DFT results

When intermetallic TaNbCo2Al4 [P-4m2] is calculated with DFT-PBEsol, the cell volume per atom is 14.4 Å³/atom.
We ran DFT-r2SCAN on intermetallic NiPd2CuSn4 [C2/m] and found that its calculated density is 8.882 g/cm³, its average nearest-neighbor distance is 2.607 angstrom, its lattice constant a is 12.75 angstrom, its b is 4.045 angstrom, its cell length c is 7.009 angstrom and its angle between the a and c axes of the conventional cell is 123.1 deg.
When intermetallic Hf4Ir2Co [R-3m] is calculated with DFT-r2SCAN, the cell volume per atom is 18.7 Å³/atom.
When intermetallic Ta2MoAl7Co [Cm] is calculated with DFT-r2SCAN, the formation enthalpy is -0.25 eV/atom.
When AsRuTe [P21] is calculated with DFT-r2SCAN, the calculated band gap Eg is 0.97 eV.
We ran DFT-HSE06 on ordered Ga0.2Al0.8P [I-4m2] (on the lattice of GaAl4As5) and found that its calculated min. direct gap is 2.503 eV, its modulus of rigidity (Hill average) is 48.86 GPa, its C11 is 128.1 GPa, its C12 is 10.38 GPa, its C44 is 58.45 GPa and its VRH Poisson's ratio is 0.183.
We ran DFT-HSE06 on Be2Zn3S5 [R3m] (on the lattice of Be2Zn3Se5) and found that its calculated band gap Eg is 3.27 eV.
We ran rev-vdW-DF2 on ordered AlBr1.5I1.5 [P-6] (at 3 GPa) and found that its calculated band gap Eg is 2.17 eV.
We ran HSE12 on Ca2CrIO3 [P4/nmm] and found that its calculated band gap Eg is 4.11 eV.
When intermetallic Co3Pt2Cu [C2/m] is calculated with MACE-MPA-0 (machine-learned potential), the modulus of rigidity (Hill average) is 85.25 GPa, the isotropic Young's modulus in the Voigt–Reuss–Hill (VRH) scheme is 224.4 GPa, the VRH Poisson's ratio is 0.316, the polycrystalline P-wave velocity is 4.861 km/s, the polycrystalline shear wave velocity is 2.519 km/s and the elastic Debye temperature θD is 357.1 K.
When CdSe4Te2Zn5 [P31m] (on the lattice of MgZn5Se4Te2) is calculated with DFT-r2SCAN, the effective mass of electrons is 0.13 m_e.
We ran PET-MAD-S 1.6 (machine-learned potential) on CSi4Sn3 [Pmm2] and found that its lowest zone-center optical phonon frequency (negative if imaginary) is 72.59 cm^-1.
When Mn3FePd4 [P2/m] (+0.5% biaxial strain in the (001) plane) is calculated with vdW-DF2, the magnetic moment per atom is 1.95 μB per atom.
When CaCu2GeS2Te2 [P1] is calculated with DFT-PBEsol, the effective mass of electrons is 1.04 m_e.
We ran DFT (LDA) on intermetallic HfFePd6 [P4/mmm] and found that its cell volume per atom is 14.4 Å³/atom.
When intermetallic Sc3Ni2Ag [P4/mmm] (on the lattice of Sc3Pd2Ag) is calculated with MACE-MPA-0 (machine-learned potential), the bulk modulus K is 64 GPa.
We ran DFT-r2SCAN on Gd2BiO2 [I4/mmm] (+1.5% shear strain between [001] and [100]) and found that its density of states N(E) averaged over approximately EF ± 0.2 eV is 0.127 states/eV per atom, its degree of spin polarisation around EF is -3.21 %, its highest spin magnetic moment among all atomic sites is 6.913 μB, its strain energy is 0.349 meV per atom and its shear stress τ is 0.358 GPa.
When the cobalt platinum germanide Co6PtGe4 [P3m1] (+1.5% biaxial strain in the (0001) plane) is calculated with DFT (LDA), the density of states N(E) averaged over approximately EF ± 0.4 eV is 1.169 states/eV per atom, the degree of spin polarisation around EF is -31.20 % and the highest spin magnetic moment among all atomic sites is 1.242 μB.
We ran evGW0@r2SCAN on C12H14N4O6Zn [P-1] and found that its calculated min. direct gap is 5.894 eV.
When intermetallic Fe5Ir [Amm2] is calculated with DFT-r2SCAN, the density of states N(E) averaged over approximately EF ± 0.2 eV is 1.130 states/eV per atom and the degree of spin polarisation around EF is -43.34 %.
We ran DFT-PBEsol on Ge3SeTe2 [Immm] (remark: doubtful: the gap is so narrow that the bands may be crossed or inverted) and found that its calculated min. direct gap is 0.031 eV.
When B2 AlRu [Pm-3m] (+0.8% biaxial strain in the (110) plane) is calculated with DFT-r2SCAN, the cell volume per atom is 13.4 Å³/atom. In the lab, unstrained AlRu (Pm-3m) shows a volume of 13.39 Å³/atom (diffraction).
When the copper niobium oxide CuNbO3 [P21/c] is calculated with DFT-PBEsol, the mh* (harmonic average over directions) is 2.345 m_e, the modulus of rigidity (Hill average) is 51.73 GPa, the isotropic Young's modulus in the Voigt–Reuss–Hill (VRH) scheme is 142.3 GPa, the median of the energy distribution of optical transitions is 3.168 eV and the VRH Poisson's ratio is 0.376.
We ran MACE-MPA-0 (machine-learned potential) on the barium gold zinc silicide BaAuZn2Si [I4mm] and found that its modulus of rigidity (Hill average) is 25.36 GPa, its isotropic Young's modulus in the Voigt–Reuss–Hill (VRH) scheme is 67.01 GPa, its C11 is 94.99 GPa, its C12 is 32.99 GPa, its C13 is 55.67 GPa and its C33 is 86.86 GPa.
When C2Ge5SiSn2 [Cm] (+2% biaxial strain in the (001) plane) is calculated with DFT-PBEsol, the density of states N(E) averaged over approximately EF ± 0.2 eV is 0.074 states/eV per atom, the strain energy is 6.715 meV per atom and the average in-plane stress (tensile positive) is 2.884 GPa.
When AlGa4P3Sb2 [Imm2] is calculated with PET-MAD-S 1.6 (machine-learned potential), the lowest zone-center optical phonon frequency (negative if imaginary) is 51.79 cm^-1.
When intermetallic MgPtGa [I4mm] is calculated with revTPSS, the calculated band gap Eg is 0.00 eV.
We ran DFT-r2SCAN on intermetallic NiZn2Cu5 [Pmmm] and found that its cell volume per atom is 11.8 Å³/atom.
We ran DFT-r2SCAN on As2HfSi2Zr [P4mm] and found that its density of states N(E) averaged over approximately EF ± 0.2 eV is 0.316 states/eV per atom.
When LiMnO5P [P-1] is calculated with DFT-HSE06, the calculated band gap Eg is 2.60 eV.
We ran DD-RSH-CAM on C20H12As4S4 [C2/c] and found that its calculated band gap Eg is 2.05 eV.
When the cadmium mercury zinc sulfide CdHgZn2S4 [P1] is calculated with DFT-r2SCAN, the effective mass of electrons is 0.14 m_e.